Ce3Co11B4 (P6/mmm): theory against experiment

### Volume
| source | value | notes |
|---|---|---|
| r2SCAN | 11.92 Å³/atom | calculated |
| PBE | 11.95 Å³/atom | calculated |
| experiment | 12.15 Å³/atom | diffraction |

### Net moment
| source | value | notes |
|---|---|---|
| r2SCAN | 0.405 μB/atom | calculated |
| PBE | 0.232 μB/atom | calculated |
| experiment | 0.271 μB | saturation moment per atom, 20 K, neutron diffraction |